DFT results

HSEsol gives SrPtAs (P-6m2) a calculated electronic band gap of 0.0 eV. Measurements on SrPtAs (P63/mmc) find a band gap of 0 eV (a metal, no gap).
PBEsol predicts that LuNi<sub>2</sub>P<sub>2</sub> (P-3m1) has an intrinsic resistivity at 300 K of 21 uOhm cm.
r2SCAN gives CaSe (P63/mmc) a low-frequency dielectric constant of 8. Experiment gives CaSe (Fm-3m) a static permittivity of 7.8.
PBEsol predicts that TiSi4TaC6 (P3m1) (+2.4% biaxial strain in the (10-10) plane, other dimensions held) (remark: doubtful: the average over energy may be far from the value at the Fermi level itself, and can even change the other way) has an average DOS within approximately ±0.4 eV of the Fermi level of 0.186 states/eV per atom.
PBEsol predicts that CdZn<sub>3</sub>STe<sub>3</sub> (Amm2) has a bulk modulus of 53 GPa.
mTASK predicts that Mg<sub>2</sub>CdZnTe<sub>4</sub> (I-4) has a conduction-band effective mass of 0.26 m_0.
HSE06 predicts that Sr<sub>2</sub>Ag<sub>2</sub>SiGe (P4mm) has an average DOS within approximately ±0.2 eV of the Fermi level of 0.516 states/eV per atom.
LDA gives InAl<sub>3</sub>Sb<sub>3</sub>As (P3m1) a calculated electronic band gap of 0.0 eV.
r2SCAN gives Y2CuIn (Fm-3m) a mass density of 6.132 g/cc, an average nearest-neighbor distance ⟨d<sub>NN</sub>⟩ of 3.152 Å, a unit-cell parameter a of 7.280 Å and a mean distance between the indium site and the 8 closest atoms of 3.152 Å.
AM05 predicts that L12 CrNi<sub>3</sub> has a mean atomic volume of 11 Å³ per atom.
rev-vdW-DF2 predicts that PbCdSe2 (R3m) has a hole conductivity effective mass (directional harmonic mean) of 0.656 m_0.
r2SCAN gives trigonal BaSi<sub>2</sub> (P-3m1) (+1.5% (10-10) biaxial strain, out-of-plane dimension fixed) (remark: without LO-TO splitting) a highest optical phonon frequency at Γ of 389 cm^-1. In experiments on BaSi2 (orthorhombic, Pnma), the highest zone-centre phonon is 486 cm⁻¹ (film, Raman microscopy).
r2SCAN gives PbCaF4 (P4/mmm) a conduction-band effective mass of 0.85 m_0.
r2SCAN predicts that η-AuSn<sub>4</sub> (Ccce) (+1.6% strain along [100], no Poisson relaxation) has a lowest ω<sub>opt</sub>(Γ) (< 0 if imaginary) of 30.30 cm^-1.
PBEsol gives Ir<sub>3</sub>Ni (P-6m2) a basal-plane resistivity due to electron-phonon scattering at 300 K of 14.50 uOhm cm, a phonon-induced electrical resistivity in the c direction at 300 K of 14.59 uOhm cm, a total EPC strength λ of 0.555 and a 300 K electron mean free path of 3.998 nm.
PET-OMAD-S (machine-learned potential) predicts that Nb<sub>4</sub>Au (I4/m) has a formation energy of 0.0 eV/atom.